Calculated properties

Within HSE06, ordered HgS0.75Se0.25 (Pmm2, #25) is found to have a computed lowest direct bandgap of 0.192 eV.
HfMoS3Te (P3m1) was studied in rVV10, where its V/N equals 22.2 Å^3/atom.
Ti3Cu4 (I4/mmm, #139) (+1% [001] uniaxial strain) was studied in EAM (force field) (remark: doubtful: it relaxed to a cell whose proportions differ from the given one's by over 8%), where its strain energy equals 0.180 meV per atom and its uniaxial tensile stress (negative in compression) equals 0.394 GPa.
BaAu2SiTe3Se (P1, #1) (-1.6% [100] uniaxial strain) was studied in GW (G0W0@HSE06), where its computed bandgap energy equals 1.57 eV.
Within Stillinger-Weber (force field), ordered CdSe0.8Te0.2 (R3m, #160) is found to have a V/N of 28.9 Å^3/atom.
GeTe2 (germanium ditelluride) (P-3m1, #164) (at the lattice parameters of PtTe2) was studied in HISS, where its computed bandgap energy equals 0.00 eV. Experimentally, GeTe2 (cubic) has an optical gap of 0.7 eV (film, annealed at 200 °C, crystallised, some Te-Te bonds, Tauc plot).
Within MS0, Ga2AlP2As (P3m1) (+3.6% biaxial strain in the (0001) plane) is found to have a V/N of 22.4 Å^3/atom.
CSi5 (Imm2, #44) was studied in PBEsol (remark: without LO-TO splitting), where its highest optical phonon frequency at Γ equals 749 cm-1.
Within PBEsol, AgCNS (C2/c) (at 16 GPa) is found to have a unit-cell edge length a of 7.217 angstrom, a b-axis lattice constant of 7.329 angstrom, a lattice parameter c of 7.767 angstrom, a theoretical density of 5.376 g cm⁻³, an average nearest-neighbor distance of 1.508 angstrom and a shortest C–neighbor distance in the first coordination shell of 1.168 angstrom. Experimentally, AgCNS (C2/c) has a = 8.774, b = 7.972, c = 8.182 Å (X-ray diffraction, on the paper's own axes). Experimentally, AgCNS (C2/c) at ambient pressure has a density of 4 g/cm³.
Pt4GaSi (P4/mmm, #123) was studied in HSE06, where its computed bandgap energy equals 0.00 eV.
Sr2Cu (Pnnm, #58) was studied in vdW-DF-C09, where its ΔE_f equals 0.09 eV per atom.
TiSi3C4 (P3m1, #156) (+1.6% [1-100] uniaxial strain) was studied in r2SCAN, where its computed bandgap energy equals 1.17 eV.